Computed values

CdZn5SSe5 [#6], on the lattice of MgZn5SSe5 | GGA-PBEsol | lowest optical phonon at the zone centre (negative if imaginary): 37.31 cm⁻¹
ScMoV4 [#216], on the lattice of ScMoCr4 | HSE | density of states within about 0.2 eV of the Fermi level: 1.395 states/eV per atom
Rb2YScSe2S2 [#10] | GGA-PBEsol | bulk modulus: 44 GPa
ZrMo5 [#123] | r²SCAN | volume: 16.6 Å³/atom
Mg2Si [#225], -1% biaxial strain in the (001) plane | GGA-PBEsol | energy relative to the unstrained cell: 1.821 meV/atom | mean in-plane stress, positive in tension: -1.389 GPa
CdZn2HgSeTe3 [#8] | Stillinger-Weber (force field) | transverse speed of sound in a polycrystal: 1.806 km/s | elastic Debye temperature: 195.1 K
MgCdSeS [Pmm2], -0.75% biaxial strain in the (001) plane | r²SCAN (remark: without LO-TO splitting) | highest zone-center phonon frequency: 278 cm-1
Ca3SnSe4 [#221] | DFT-LDA (remark: doubtful: the cell and its end members may not have kept one structure) | energy of mixing from SnSe and CaSe in the Fm-3m structure: 20.18 meV/atom
RuSi2Al6 [#189] | rev-vdW-DF2 (remark: doubtful: it includes the strain energy of another functional's geometry) | formation energy: -0.18 eV/atom
YTeBr [Pmmn], +2% biaxial strain in the (001) plane | r2SCAN+D3(BJ) | lowest optical phonon at the zone centre (negative if imaginary): 50.79 cm⁻¹
Ag4HClBr2 [#10] | GGA-PBEsol | calculated band gap: 0.00 eV
ordered ZnS0.8Te0.2 [#156], -1% uniaxial strain along [1-100] | r²SCAN | energy relative to the unstrained cell: 0.596 meV/atom | uniaxial stress, positive in tension: -0.895 GPa
Ag2In2STe3 [C2], at 1.5 GPa | DFT-LDA | volume: 28.7 Å³/atom
epsilon-InSe, +1.6% uniaxial strain along [0001] | rVV10 | energy relative to the unstrained cell: 0.757 meV/atom | uniaxial stress, positive in tension: 0.447 GPa
MgCdSnS3 [P3m1], +0.5% biaxial strain in the (11-20) plane | HSE | lowest optical phonon at the zone centre (negative if imaginary): 52.39 cm⁻¹
FeIr7 [#225], at 15 GPa | AM05 (remark: not the ground state) | calculated band gap: 0.00 eV
CdInPSe [#160] | r²SCAN | volume: 27.2 Å³/atom
SnPbGe2Si8 [#1] | GGA-PBEsol (remark: doubtful: it relaxed to a cell whose proportions differ from the given one's by over 8%) | shear modulus (Hill average): 48.33 GPa | Young's modulus (Hill average): 119.4 GPa | highest zone-centre vibration of the computed cell: 496.1 cm⁻¹ | energy of mixing from SnGeSi4 and PbGeSi4 in the Cm structure: 0.443 meV/atom | Poisson's ratio (Hill average): 0.235 | longitudinal speed of sound in a polycrystal: 5.746 km/s
MnPt5 [#65] | HSE | lowest optical phonon at the zone centre (negative if imaginary): 98.38 cm⁻¹
Cs3KLi2P2 [#6] | r²SCAN | calculated smallest direct gap: 1.427 eV
Mg3ZnSeTe3 [Cm], +0.75% biaxial strain in the (100) plane | HSE | lowest optical phonon at the zone centre (negative if imaginary): 43.66 cm⁻¹
B5N2P2As [#160] | r2SCAN+SOC | volume: 9.8 Å³/atom
MgTe [F-43m] | WC | volume: 33.4 Å³/atom; vs observed: MgTe (P63mc): volume = 32.42 Å³/atom (diffraction)
CaHfCu4Al2 [#187] | r2SCAN+SOC | volume: 16.5 Å³/atom